DFT results

At the PBE+D3 level, 2H-gallium(III) antimonide (uniaxial strain ε = +1.2% along [11-20]) shows a volume per atom of 30 A^3/atom.
At the MACE-MPA-0 (machine-learned potential) level, Cd6Se5Te in Cm (+0.75% biaxial strain in the (010) plane) shows a volume per atom of 32 A^3/atom.
At the GGA-PBEsol level, monoclinic Zn3CdSO3 in #6 ((001) plane strained biaxially by +1.5%) (remark: without LO-TO splitting) shows a highest phonon wavenumber at q = 0 (without LO–TO splitting) of 523 cm-1.
According to GGA-PBE, cubic Pb2NaO6I in #225 (remark: doubtful) has a directional harmonic mean hole mass ⟨1/mh*⟩⁻¹ of 2.003 mₑ.
At the GGA-PBEsol level, In3AlN4 in Pm shows a CBM effective mass of 0.07 mₑ.
According to vdW-DF-cx, trigonal AuBNCl in #156 has an average band velocity magnitude at EF of 1.770 10⁵ m/s.
According to GGA-PBE, HfZrO4 in Cmmm has a formation enthalpy of -3.5 eV/atom.
According to SCAN, a free-standing 2D crystal of Sn2SSe (uniaxial strain εxx = -1.2%, x ∥ shortest lattice vector) has a theoretical Eg (direct) of 1.346 eV.
At the HSE level, Li2CO3 in C2/m shows a theoretical electronic band gap of 6.5 eV. Experiment gives Li2CO3 (C2/c) an optical gap of 7.5 eV (roughly, between 7.1 and 7.6 eV by the onset's assumed shape, at 295 K, by reflection electron energy loss spectroscopy).
According to GGA-PBE, a free-standing 2D crystal of BiSbI6 has an ionization energy of 6.2 eV.
At the HSE06@PBE level, trigonal AlInN2 in #156 shows a theoretical Eg (direct) of 1.248 eV. As measured, Al0.5In0.5N (alloy, wurtzite, P63mc) has an optical gap of 2.56 eV (film, sputtered on sapphire, degenerate n-type 10^20-10^21 cm-3, Burstein-Moss shifted).
According to HSE, monoclinic Bi4Se3Te3 in #6 has a theoretical Eg (direct) of 1.098 eV.
According to GW (G0W0@PBE), orthorhombic TiSiO4 (titanium orthosilicate) in #65 has a theoretical electronic band gap of 2.7 eV.
According to WC, cubic Te (tellurium) in #221 (at a pressure of 4 GPa) has a density of states within about 0.4 eV of the Fermi energy of 0.499 states/eV per atom.
According to GGA-PBEsol, FeNiBP in Pm (at 4 GPa) has a density of states within about 0.2 eV of the Fermi energy of 0.568 states/eV per atom.
According to r²SCAN, orthorhombic PtRu3 in #44 has a density of states within about 0.2 eV of the Fermi energy of 1.049 states/eV per atom and an average band velocity magnitude at EF of 4.010 10⁵ m/s.
According to GGA-PBEsol, monoclinic NbTaO5 in #8 (under +4.5% shear between [100] and [010]) has a theoretical Eg (direct) of 2.627 eV.
At the PBE+U level, Gd5V2B7 in Cmmm shows a max. atomic spin moment ms of 6.990 μB.
According to r²SCAN, orthorhombic RhNb in #51 has a volume per atom of 16 A^3/atom. When it is measured, the volume is 15.25 Å³/atom (diffraction).
At the GGA-PBE level, B2 ruthenium monoaluminide shows a volume per atom of 14 A^3/atom. When it is measured, the volume is 13.39 Å³/atom (diffraction).
At the GGA-PBE level, D022 Ga3Ta shows a volume per atom of 16 A^3/atom. Experiment gives Ga3Ta (I4/mmm) a volume of 16.05 Å³/atom (diffraction).
At the MACE-MPA-0 (machine-learned potential) level, monoclinic V2MoHfS8 in #10 shows a bulk modulus K of 70 GPa.
At the PET-OMat-S (machine-learned potential) level, monoclinic Sn3Ni3Si in #8 shows a min. optical phonon freq. at Γ (imag. as negative) of 79.89 cm-1.
According to PET-OMat-S (machine-learned potential), orthorhombic CaIrO3 (calcium iridate) in #63 ((001) plane strained biaxially by +0.5%) has a ΔE vs. the undeformed cell of 0.640 meV/atom and an average in-plane stress (tensile positive) of 1.721 GPa.
According to GGA-PBEsol, MoGeSi in I4mm (+1.6% biaxial strain in the (001) plane) has a theoretical electronic band gap of 0.0 eV.
According to PET-OMAD-S+D3(BJ) (machine-learned potential), trigonal Al4TeSe2S in #156 (under +2.25% shear between [1-100] and [0001]) has a ΔE vs. the undeformed cell of 0.353 meV/atom and a shear stress of 0.236 GPa.
At the GGA-PBEsol level, hexagonal Nb3Ta2N5 in #187 shows a lattice constant a of 2.931 Å, a cell parameter along the c axis of 14.32 Å, a mass per unit volume of 11.08 g/cc, an average nearest-neighbor distance of 2.214 Å, a minimum distance from Nb to its nearest neighbors of 2.215 Å and a largest Nb–ligand distance in the first coordination shell of 2.222 Å.
At the HSE06@PBE level, a free-standing 2D crystal of BiSbSeTe2 (remark: doubtful) shows an E_vac − E_CBM of 4.4 eV.
According to optB88-vdW, CdI2-type platinum(IV) selenide (remark: doubtful: it relaxed to a cell whose proportions differ from the given one's by over 8%) has a density of states within about 0.2 eV of the Fermi energy of 0.172 states/eV per atom, a GH of 25.00 GPa, a Young's modulus E in the Hill approximation of 63.22 GPa, a c11 of 144.1 GPa, a c12 of 48.71 GPa and a c13 of 28.11 GPa.
At the PBE+U level, orthorhombic CrLiGeO4 in #62 shows a max. atomic spin moment ms of 2.950 μB.
According to GGA-PBEsol, monoclinic HfAl4MgN6 in #8 (remark: doubtful: the k-points may have missed a band edge, or a crossing of bands) has a directional harmonic mean hole mass ⟨1/mh*⟩⁻¹ of 1.633 mₑ.
According to SevenNet-l3i5 (machine-learned potential), orthorhombic Sn8AgCo in #21 has a min. optical phonon freq. at Γ (imag. as negative) of 29.19 cm-1.